crystal, space group, theory, atomic volume [Å³ per atom], expt.
Pt2Co3Cu3, C222, rev-vdW-DF2, 12, -
Mo2 Nb1, "I4/mmm, No. 139", optPBE-vdW, 17, -
MnP-type PtSi, -, PET-OMat-S (machine-learned potential), 15, volume 14.95 Å³/atom (diffraction)
Cu2SiSSe2, Cmc21, r2SCAN, 19, -